DFT results

When Pb2TiSnO6 in R3m, #160 is calculated with HSE06 hybrid DFT, the calculated band gap is 4.0 eV. When chalcopyrite cadmium germanium phosphide(110) surface (4.0 Å film) is calculated with r2SCAN meta-GGA, the surface energy is 0.6 J/m². When a neutral Ge monovacancy (V_Ge) in a sheet of GeSb2S4 (28-atom cell) is calculated with DFT-LDA (remark: doubtful), the electron affinity is 5.8 eV. When a sheet of FeBr3 in R-3 (1 layer) is calculated with rev-vdW-DF2, the magnetic moment is 1.2 μB per atom. When Pt2Al9(001) surface in P2_1/c, #14 (13.2 Å film) is calculated with DFT (PBEsol), the surface energy is 1.5 J/m². When substitutional Cl on the S site (Cl_S) (next to 3 Zr) in ZrVS4 in P-6m2, #187 (under +1% of biaxial strain in the (0001) plane, 1 in 16) is calculated with PBE+D3(BJ), the lattice constant a is 3.390 Å, the lattice constant c is 11.71 Å, the mean distance from the doped site to its 3 nearest neighbours is 2.637 Å and the change in volume per atom is 0.539 %. We ran HSE06@PBE on ordered CdS0.5Se0.5(11-20) surface in P3m1, #156 (4.3 Å film) and found that its calculated band gap is 3.1 eV. We ran HSE06@PBE on the (11-20) surface of Rb2PdC2 in P-3m1 (10.7 Å film) and found that its ionization energy is 3.2 eV. When a 2D form of niobium disulphide is calculated with DFT (PBEsol), the work function is 6.1 eV. When a neutral Si vacancy in SiGeO4 in P-4m2 (24-atom cell) is calculated with rev-vdW-DF2, the net spin moment of the cell is 4 μB and the largest spin moment on one atom is 0.771 μB. When ordered In0.5Ga0.5Sb0.75P0.25 in R3m, #160 is calculated with PET-MAD-S 1.6 (machine-learned potential), the formation energy is -0.2 eV per atom. When Au4N3F3(100) surface in C2, #5 (9.0 Å film) is calculated with DFT (PBE), the electron affinity is 5.7 eV. When CrTiHfN3(110) surface in I4mm, #107 (6.5 Å film) is calculated with DFT-LDA, the magnetic moment is 0.4 μB per atom. We ran DFT (PBEsol) on a neutral Se monovacancy (V_Se) in PtSeTe in P3m1, #156 (27-atom cell) (remark: doubtful: it relaxed to a cell whose proportions differ from the given one's by over 8%) and found that its density of states within about 0.4 eV of the Fermi level is 0.361 states/eV per atom. When ordered Cd0.4Zn0.6S0.6Se0.4 in R3m, #160 is calculated with PET-OMat-S (machine-learned potential), the formation energy is -0.7 eV per atom. When C40 TaSi2 in P6222 is calculated with r2SCAN meta-GGA, the density of states within about 0.4 eV of the Fermi level is 0.282 states/eV per atom. When the (001) surface of AuSb2 in Pa-3 (13.3 Å film) is calculated with DFT (PBEsol), the work function is 4.5 eV. When Sc2Ge2Se5 in P-3m1 is calculated with PBE+rVV10L, the calculated band gap is 0.8 eV. We ran r²SCAN+D3(BJ) on a neutral Th monovacancy (V_Th) in ThIrGa in P31m, #157 (27-atom cell, from the pure elements) and found that its formation energy is 4.6 eV. When yttrium cobaltite(11-20) surface in R-3c, #167 (7.9 Å film) is calculated with DFT (PBE), the ionization energy is 4.9 eV. When a 2D form of ordered BiSbSe0.5S0.5Te2 is calculated with AM05 (remark: doubtful), the ionization energy is 5.8 eV. We ran DFT (PBEsol) on Ti2BC(100) surface in P2_1/m, #11 (4.4 Å film) and found that its density of states within about 0.2 eV of the Fermi level is 0.522 states/eV per atom. When Al4NiAg3 in R-3m, #166 is calculated with r2SCAN meta-GGA, the density of states within about 0.4 eV of the Fermi level is 0.355 states/eV per atom. When substitutional Cl on the O site (Cl_O) in CsBe2BO3F2 in R32, #155 (1 in 12) is calculated with r2SCAN meta-GGA, the calculated widest gap near the Fermi level is 5.984 eV and the calculated gap between filled and empty levels is 0.156 eV. In experiments on undoped CsBe2BO3F2 (R32), the optical gap is 8.23 eV (UV absorption edge).